* SrCaHf2O6 (space group I-42m): PET-MAD-S 1.6 (machine-learned potential) cell volume per atom 13 A^3/atom
* Sr₂RuNbO₆ (space group P4/mmm, no. 123): PBE+rVV10L D(E) averaged from about 0.2 eV below to about 0.2 eV above EF 0.245 states/eV per atom, largest on-site spin moment 0.888 μB
* PbCaTi₂O₆ (space group I-42m, no. 121), in the unit cell of PbCaHf₂O₆: SCAN calculated minimum direct energy gap 2.209 eV
* Li₂TaPO₆ (space group P4/m, no. 83), external pressure of 8 GPa: MACE-MPA-0+D3(BJ) (machine-learned potential) (remark: without LO-TO splitting) maximum zone-center phonon frequency (no LO-TO splitting) 941 cm-1
* Au2Cu2In3Sn (space group Pmm2), +2% biaxial strain in the (010) plane: PET-OMat-S (machine-learned potential) energy relative to the unstrained structure 2.795 meV/atom, average in-plane normal stress (+ tensile, − compressive) 0.911 GPa
* IF₃ (space group Cmc2₁, no. 36): DFT (LDA) electron band mass 2.95 m₀
* PtNi2Fe3 (space group P3m1): PET-OMat-S (machine-learned potential) compression modulus 179 GPa
* TaSnS₄ (space group P-6m2, no. 187): rev-vdW-DF2 cell volume per atom 21 A^3/atom
* AuGaS2 (space group P-6m2): DFT (LDA) D(E) averaged from about 0.4 eV below to about 0.4 eV above EF 0.403 states/eV per atom
* InGaSe₂ (space group I222, no. 23): DFT-PBE volumetric mass density 5.353 g/cc, average nearest-neighbor distance ⟨dNN⟩ 2.700 Å, unit cell dimension a 6.607 Å, cell parameter along the b axis 7.978 Å, unit-cell edge length c 8.063 Å, mean distance d_avg of the 2 nearest atoms from the Se site 2.554 Å
* RuCo₃GeSi₃ (space group R3, no. 146): PET-OMat-S (machine-learned potential) (remark: without LO-TO splitting) maximum zone-center phonon frequency (no LO-TO splitting) 403 cm-1
* In₄Se₃S (space group P-3m1, no. 164), ordered, space group P-3m1, 0% unlike pairs: PBEsol+D3(BJ) calculated bandgap 0.4 eV
* TaHf₅C₄Si₂ (space group P-3m1, no. 164): DFT (LDA) volumetric mass density 11.90 g/cc, average nearest-neighbor distance ⟨dNN⟩ 2.317 Å, unit cell dimension a 3.220 Å, unit-cell edge length c 18.31 Å, mean distance between the Hf site and its first-shell neighbors 2.243 Å
* alpha-Ti (space group P6₃/mmc, no. 194): GFN1-xTB (tight binding) cell volume per atom 18 A^3/atom; vs expt.: volume = 17.66 Å³/atom (diffraction)
* SnSi2Ge3 (space group Imm2), -1.2% biaxial strain in the (001) plane: DFT-PBEsol (remark: without LO-TO splitting) maximum zone-center phonon frequency (no LO-TO splitting) 404 cm-1
* Ge₂SiC (space group P-4m2, no. 115), +2% (001) biaxial strain: DFT-PBEsol unit cell dimension a 3.636 Å, unit-cell edge length c 5.088 Å, volumetric mass density 4.575 g/cc, average nearest-neighbor distance ⟨dNN⟩ 2.167 Å, minimum first-shell distance around Si 2.341 Å, maximum distance from Si to its first-shell neighbors 2.341 Å